Computed values

Formula; Symmetry; System; lab value; Method; Result
Hf2ZrSe6; -; freestanding sheet; -; PBEsol; "a-axis lattice constant 3.730 Å; b lattice parameter 9.826 Å; avg. NN distance rNN 2.655 Å; thickness d from the bottommost to the topmost atom 3.153 Å; average distance from Se to its 3 nearest neighbors 2.662 Å"
D019 NbCo3; -; titanium substitutional on niobium, substituted fraction x = 1/6; -; PBE; "a-axis lattice constant 5.168 Å; average bond length at the dopant site (12 nearest neighbors) 2.579 Å"
ζ-Nb2O5; -; -; a = 12.73 Å (crystal structure determination, on the paper's own axes), density 5.29 g/cm³ (B, X-ray); PBEsol; "a-axis lattice constant 12.79 Å; b lattice parameter 4.887 Å; lattice parameter c 5.552 Å; density 5.254 g/cm³; avg. NN distance rNN 1.860 Å; conventional-cell β 104.4 °"
TiO2-II; -; -; a = 4.531, b = 5.501, c = 4.906 Å (powder, on the paper's own axes); r²SCAN; "a-axis lattice constant 4.548 Å; b lattice parameter 5.513 Å; lattice parameter c 4.907 Å"
CaSnO2; No. 99; -; -; PBEsol; "a-axis lattice constant 3.922 Å; lattice parameter c 4.547 Å; density 4.529 g/cm³; avg. NN distance rNN 2.191 Å; average distance from Ca to its 4 nearest neighbors 2.241 Å"
Sn2S3Se; No. 8; -; -; PBE+D3(BJ); "a-axis lattice constant 13.37 Å; b lattice parameter 3.706 Å; lattice parameter c 6.411 Å; density 4.910 g/cm³; avg. NN distance rNN 2.602 Å; conventional-cell β 118.5 °"
Ba2H3NO6; P-62m; -; a = 6.907, c = 3.803 Å (single crystal, single-crystal X-ray diffraction); r²SCAN; "a-axis lattice constant 6.933 Å; lattice parameter c 3.801 Å"
In5AlP6; Pmm2; -; -; r²SCAN; "a-axis lattice constant 4.121 Å; b lattice parameter 12.38 Å; lattice parameter c 5.822 Å; density 4.399 g/cm³; avg. NN distance rNN 2.490 Å; average distance from P to its 4 nearest neighbors 2.525 Å"